First-principles data

According to r2SCAN meta-GGA, SnPdS (space group P2_13) has a cell volume per atom of 19.6 A^3/atom. At the r2SCAN meta-GGA level, Al2AuCu3 (space group I4_1/amd) shows a cell volume per atom of 13.4 A^3/atom. According to r2SCAN meta-GGA, PdSrP (space group P2_13) has a cell volume per atom of 22.1 A^3/atom. At the r2SCAN meta-GGA level, NpNaK2O5 (space group Immm) shows a cell volume per atom of 17.6 A^3/atom. At the r2SCAN meta-GGA level, SrMg3Sn2 (space group C2/m) shows a cell volume per atom of 27.1 A^3/atom. According to r2SCAN meta-GGA, RhAuF5 (space group C2/c) has a cell volume per atom of 15.1 A^3/atom. According to r2SCAN meta-GGA, La12MgGe5 (space group Immm) has a cell volume per atom of 31.8 A^3/atom. At the r2SCAN meta-GGA level, Sn4PtLa2 (space group Amm2) shows a cell volume per atom of 27.4 A^3/atom. According to r2SCAN meta-GGA, AgPd9Ta2 (space group P4/mmm) has a cell volume per atom of 15.3 A^3/atom. According to r2SCAN meta-GGA, Fe2MgB6 (space group Immm) has a cell volume per atom of 8.4 A^3/atom. According to r²SCAN+rVV10, C8H4Cl12CuN6 (space group P-1) has a cell volume per atom of 17.1 A^3/atom. Measurements on it find a volume of 17.81 Å³/atom (296 K, diffraction). According to r2SCAN meta-GGA, LaSi (space group Cmcm) has a cell volume per atom of 25.8 A^3/atom. When LaSi (Pnma) is measured, the volume is 25.16 Å³/atom (diffraction). At the r2SCAN meta-GGA level, Au3Pt2Pd4 (space group C2/m) shows a cell volume per atom of 15.8 A^3/atom. According to r²SCAN+rVV10, AuI (space group Cmme) has a cell volume per atom of 32.2 A^3/atom. Experimentally, AuI (P42/ncm) has a volume of 32.48 Å³/atom (diffraction). According to r2SCAN meta-GGA, ordered Zr1.5Ti0.5Pd (space group P4mm) has a cell volume per atom of 19.0 A^3/atom. At the r2SCAN meta-GGA level, Pt7Zr (space group I4/mmm) shows a cell volume per atom of 15.8 A^3/atom. According to r2SCAN meta-GGA, SnPd8Te2 (space group Cm) has a cell volume per atom of 17.3 A^3/atom. According to r²SCAN+rVV10, NpHgAgCl6 (space group P312) has a cell volume per atom of 26.3 A^3/atom. At the r2SCAN meta-GGA level, TlCsSiF6 (space group P312) shows a cell volume per atom of 20.6 A^3/atom. According to r²SCAN+rVV10, Th2YCs3Te6 (space group C2/m) has a cell volume per atom of 39.4 A^3/atom. At the r²SCAN+U level, Co2S3O12 (space group R-3c) shows a cell volume per atom of 12.8 A^3/atom. At the r²SCAN+rVV10 level, GaMnCs2S4 (space group Fddd) shows a cell volume per atom of 30.4 A^3/atom. According to r2SCAN meta-GGA, Y2CoZn (space group P21/m) has a cell volume per atom of 22.0 A^3/atom. According to r2SCAN meta-GGA, WV3Hf2 (space group R-3m) has a cell volume per atom of 16.7 A^3/atom. At the r2SCAN meta-GGA level, MnCuAsS4 (space group Imma) shows a cell volume per atom of 18.1 A^3/atom. At the r2SCAN meta-GGA level, InAu3Mg2Y3 (space group Amm2) shows a cell volume per atom of 22.7 A^3/atom. At the r²SCAN+U+rVV10 level, KPbCuBr5 (space group C2/c) shows a cell volume per atom of 34.1 A^3/atom. At the r2SCAN meta-GGA level, Mo3Fe8Ir (space group P3m1) shows a cell volume per atom of 12.8 A^3/atom. According to r2SCAN meta-GGA, Cu7Ni5 (space group Cmmm) has a cell volume per atom of 11.0 A^3/atom. According to r²SCAN+U+rVV10, KNaWCl6 (space group P-31c) has a cell volume per atom of 28.3 A^3/atom. At the r2SCAN meta-GGA level, NpCe3Na4S8 (space group R-3m) shows a cell volume per atom of 24.7 A^3/atom. According to r2SCAN meta-GGA, InAu4Cu8 (space group Pmm2) has a cell volume per atom of 14.7 A^3/atom.